{"compound": "Bi16CuO56Zr15", "space_group": "P1, triclinic", "method": "r2SCAN", "calculated energy gap [eV]": 0.6}
{"compound": "ordered Ba0.5Sr1.5TiGeO6", "space_group": "P4/mmm, tetragonal", "method": "HSE06", "calculated energy gap [eV]": 3.0}
{"compound": "Al3GeNi4", "space_group": "Im-3m, cubic", "method": "r2SCAN", "V/N [Å^3/atom]": 12}
{"compound": "GaZr", "space_group": "I4_1/amd, tetragonal", "method": "revTPSS", "V/N [Å^3/atom]": 19, "experiment": "volume = 19.20 Å³/atom (diffraction)"}
{"compound": "BeGa5Mg3", "space_group": "P-62m, hexagonal", "system": "(11-20) surface", "method": "r2SCAN", "E_surf [J/m2]": 0.8}
{"compound": "ordered ScSe0.8S0.2", "space_group": "I4/m, tetragonal", "method": "r2SCAN", "V/N [Å^3/atom]": 20}
{"compound": "As4Be3Ga4Te4Zn", "space_group": "P222_1, orthorhombic", "method": "r2SCAN+rVV10", "magnetic moment [μB/atom]": 0.0}
{"compound": "orthorhombic beryllium silicon nitride", "method": "r2SCAN+rVV10", "shear modulus G [GPa]": 188, "E-modulus [GPa]": 447}
{"compound": "Fe2TaN3", "space_group": "Cmc21", "method": "r2SCAN", "maximum atomic magnetic moment μ_max [μB]": 3.02, "magnetization [T]": 0.00, "energy by which FM order is favored over the best competing order [meV per magnetic atom]": -108}
{"compound": "Co2EuP2", "space_group": "I4/mmm, tetragonal", "method": "r2SCAN", "V/N [Å^3/atom]": 15}
{"compound": "As2CdZn2", "space_group": "P4_2/nmc, tetragonal", "method": "r2SCAN", "shear modulus G [GPa]": 24, "E-modulus [GPa]": 64}
{"compound": "Mg2ZnCrN4", "space_group": "I-42m", "method": "r2SCAN+rVV10", "mass per unit volume [g/cm^3]": 3.96, "energy relative to competing phases [meV atom⁻¹]": 38, "energy of cohesion [eV per atom]": 4.21}
{"compound": "Al3Cu2NiRhZn", "space_group": "R3m, rhombohedral", "system": "(0001) surface", "method": "r2SCAN", "remark": "on the first side of (0001), next to Cu", "r2SCAN H2(g) dissociative chemisorption barrier [eV]": 0.43, "H2 dissociation barrier relative to the adsorbed molecule at the r2SCAN level [eV]": 0.63, "transition-state (TS) energy for H2 splitting at the r2SCAN level [eV]": 0.43}
{"compound": "F3Sn", "space_group": "R-3, rhombohedral", "method": "r2SCAN", "mass per unit volume [g/cm^3]": 4.29, "energy relative to competing phases [meV atom⁻¹]": 29, "energy of cohesion [eV per atom]": 4.05}
{"compound": "Sr5Bi2Sb2", "space_group": "Cmce", "system": "interstitial H", "method": "r2SCAN+rVV10, against HSE06's band edges", "defect formation energy of interstitial hydrogen in the +1 charge state for E_F at the top of the valence band [eV]": 1.04}
{"compound": "B4HN4Na", "space_group": "P2_1/c, monoclinic", "method": "r2SCAN", "mass per unit volume [g/cm^3]": 1.91, "energy relative to competing phases [meV atom⁻¹]": 89, "energy of cohesion [eV per atom]": 5.80}